Simulation summary

compound  space group  method  result  measured
Ge₇C  P3m1  PBE  bulk modulus K 69 GPa  -
yttrium molybdenum oxide (Y₂Mo₂O₇)  Fd3̄m  PBEsol  average volume per atom 12.1 Å³/atom  volume = 12.17 Å³/atom (diffraction)